{"compound": "BaPd(IO3)4", "space_group": "P1, no. 1", "system": "on the r2SCAN structure", "method": "G0W0 and the Bethe-Salpeter equation, for the lowest exciton, which may be dark or indirect", "calculated optical gap [eV]": 1.84, "observed": "band gap 1.97 eV (UV-vis diffuse reflectance)"}
{"compound": "zinc germanate (Zn2GeO4)", "space_group": "R-3, no. 148", "system": "on the r2SCAN structure", "method": "r2SCAN with independent particles and HSE06's gap, where absorption reaches 1 per μm", "calculated optical gap [eV]": 4.12, "observed": "band gap 4.68 eV"}
{"compound": "thallium bismuth telluride (TlBiTe2)", "space_group": "R-3m, no. 166", "system": "on the r2SCAN+rVV10 structure", "method": "r2SCAN+rVV10 with independent particles and HSE06's gap, where absorption reaches 1 per μm", "calculated optical gap [eV]": 1.07}
{"compound": "alpha-iron tetraphosphide", "system": "on the r2SCAN structure", "method": "G0W0 and the Wannier-Mott model, for the lowest exciton, which may be dark or indirect", "remark": "with the binding by the Wannier–Mott model", "calculated optical gap [eV]": 1.26, "observed": "band gap 0.32 eV (monoclinic, 300 K, thermal gap, twice the resistivity activation energy, resistivity vs temperature)"}
{"compound": "platinum diarsenide (PtAs2)", "space_group": "Pa-3, no. 205", "system": "on the r2SCAN structure", "method": "r2SCAN with independent particles and HSE06's gap, where absorption reaches 1 per μm", "remark": "by direct transitions alone, 0.83 eV above the indirect gap", "calculated optical gap [eV]": 1.44, "observed": "band gap 0.5 eV (polycrystal, thermal gap, approximate, sintered sample, resistivity vs temperature)"}
{"compound": "Cs2PdSe8", "space_group": "I41/acd, no. 142", "system": "on the r2SCAN+rVV10 structure", "method": "G0W0 and the Bethe-Salpeter equation, for the lowest exciton, which may be dark or indirect", "calculated optical gap [eV]": 1.93}
{"compound": "Sr(NO3)2", "space_group": "Pa-3", "system": "on the r2SCAN structure", "method": "r2SCAN with independent particles and HSE06's gap, where absorption reaches 1 per μm", "calculated optical gap [eV]": 5.88}
{"compound": "Cs2ZnSn3Se8", "space_group": "P212121, no. 19", "system": "on the r2SCAN+rVV10 structure", "method": "r2SCAN+rVV10 with independent particles and HSE06's gap, where absorption reaches 1 per μm", "calculated optical gap [eV]": 2.14, "observed": "band gap 2.12 eV (orthorhombic)"}
{"compound": "CuN3", "space_group": "I41/a", "system": "on the r2SCAN structure", "method": "r2SCAN with independent particles and HSE06's gap, where absorption reaches 1 per μm", "calculated optical gap [eV]": 2.41, "observed": "band gap 4.17 eV"}
{"compound": "B2 thallium bromide", "system": "on the r2SCAN+rVV10 structure", "method": "G0W0 and the Wannier-Mott model, for the lowest exciton, which may be dark or indirect", "remark": "with the binding by the Wannier–Mott model", "calculated optical gap [eV]": 3.21, "observed": "band gap 2.66 eV (indirect)"}
{"compound": "skutterudite CeFe4P12", "system": "on the r2SCAN structure", "method": "G0W0 and the Wannier-Mott model, for the lowest exciton, which may be dark or indirect", "remark": "estimated for the indirect exciton, with the direct one at 0.95 eV, and with the binding by the Wannier–Mott model", "calculated optical gap [eV]": 0.73, "observed": "optical gap 0.23 eV (filled skutterudite, optical)"}
{"compound": "rock-salt sodium fluoride", "system": "on the r2SCAN structure", "method": "G0W0 and the Bethe-Salpeter equation, for the lowest exciton, which may be dark or indirect", "calculated optical gap [eV]": 10.06, "observed": "band gap 11.5 eV (approximate)"}